Calculated properties

Compound	Space group	System	experiment	Functional	Remark	Result
CdZn3Te4	P-4m2	-0.8% (001) biaxial strain	-	DFT (r2SCAN)	-	volume 30 Å³/atom
CdHg2Zn2S5	I-4m2	-	-	DFT (r2SCAN)	-	volume 23 Å³/atom
Ag2ZnPbSe4	I-4	-	-	DFT-PBEsol	-	lowest optical phonon at the zone centre (negative if imaginary) 27.54 cm⁻¹
wolframite-type scandium tantalate	-	uniaxial strain ε = -3% along [010]	-	G0W0+BSE	-	binding energy of the lowest direct exciton 0.653 eV; refractive index at 589 nm with excitons 2.210
PdCuO2	R-3m	-	-	DFT-PBEsol	-	elastic constant C13 149.6 GPa; elastic constant C33 515.0 GPa; elastic constant C44 36.27 GPa; Poisson's ratio (Hill average) 0.379; longitudinal speed of sound in a polycrystal 5.629 km/s; transverse speed of sound in a polycrystal 2.483 km/s
AuAg2Sn	P4/mmm	-	-	hybrid DFT (HSE06)	-	bulk modulus 88 GPa
Cu2In	C2/c	+1.2% (010) biaxial strain	-	r2SCAN+SOC	-	volume 15 Å³/atom
Pb5S3Se2	R-3m	-	-	DFT (r2SCAN)	-	lowest optical phonon at the zone centre (negative if imaginary) 23.73 cm⁻¹
Ti3In5	Pmmm	-	-	AM05	doubtful: it includes the strain energy of another functional's geometry	energy of formation -0.2 eV/atom
TaNbRu3Co3	P4mm	-	-	hybrid DFT (HSE06)	-	volume 13 Å³/atom
Mg2AuGaSe4	I-42m	P = 6 GPa	-	r2SCAN+D3(BJ)	-	volume 23 Å³/atom
NaICl2	P63/mmc	-	-	DD-RSH-CAM	-	calculated band gap 4.2 eV
V2Pt	Fmmm	-	-	DFT-PBEsol	without LO-TO splitting	top optical phonon 299 cm-1
LiHBrI	Pm	-	-	hybrid DFT (HSE06)	-	calculated smallest direct gap 4.640 eV
Au2SiSe3	Cc	-	-	DFT-PBEsol	doubtful	mean electron mass 0.44 m_e
NaAgTiF6	P312	-	-	DFT (r2SCAN)	doubtful: two programs disagree under PBEsol	lattice constant c 4.674 Å
thortveitite-type scandium pyrogermanate	-	-	-	DFT (r2SCAN)	-	highest zone-centre vibration of the computed cell 1032 cm⁻¹
In3AlSb4	I-42m	-	-	PET-OMAD-S (machine-learned potential)	-	shear modulus (Hill average) 21.93 GPa; Young's modulus (Hill average) 56.23 GPa; elastic constant C11 61.98 GPa; elastic constant C12 33.14 GPa; elastic constant C13 33.32 GPa; elastic constant C33 63.28 GPa
Hf5Si	R32	-	-	DFT (r2SCAN)	-	density of states within about 0.2 eV of the Fermi level 0.582 states/eV per atom
stannite-type CuMn2InSe4	I-42m	-2.25% biaxial strain in the (001) plane	-	r2SCAN+rVV10	-	largest spin moment on one atom 4.311 μB; energy relative to the unstrained cell 4.134 meV/atom; mean in-plane stress, positive in tension -1.228 GPa
1T-hafnium disulfide	-	-	-	rVV10	-	volume 23 Å³/atom
LiBa4B3N6	Im-3m	-	-	DFT (LDA)	-	volume 16 Å³/atom
SbNO	Cc	+1% (001) biaxial strain	-	hybrid DFT (HSE06)	-	calculated smallest direct gap 3.086 eV; energy relative to the unstrained cell 0.489 meV/atom; mean in-plane stress, positive in tension 0.392 GPa
Mg4ZnS2SeTe2	Cm	-	-	DFT-PBEsol	-	mean electron mass 0.19 m_e
CdAlSbSe	R3m	-1.2% biaxial strain in the (0001) plane	-	DFT (LDA)	-	energy relative to the unstrained cell 2.761 meV/atom; mean in-plane stress, positive in tension -1.340 GPa
SrHgCu2As2	P-3m1	-	-	hybrid DFT (HSE06)	without LO-TO splitting	top optical phonon 175 cm-1
YHfP2	R-3m	-	-	r2SCAN+SOC	-	energy of formation -1.6 eV/atom
TiGeP2O	Cc	-	-	LAK	-	calculated band gap 1.2 eV
Ti2SiGe3	Amm2	-	-	hybrid DFT (HSE06)	-	density of states within about 0.2 eV of the Fermi level 0.644 states/eV per atom
CdSe (cadmium selenide)	Cmc21	-	CdSe (P63mc): volume 28.05 Å³/atom (diffraction)	DFT-PBEsol	-	volume 28 Å³/atom
MgZn3O4	Amm2	-	-	DFT-PBEsol	-	volume 12 Å³/atom
Cu2CaCl4	P-42m	-	-	DFT-PBEsol	-	elastic constant C11 27.83 GPa; elastic constant C12 22.53 GPa; elastic constant C13 18.80 GPa; elastic constant C33 27.99 GPa; elastic constant C44 -4.94 GPa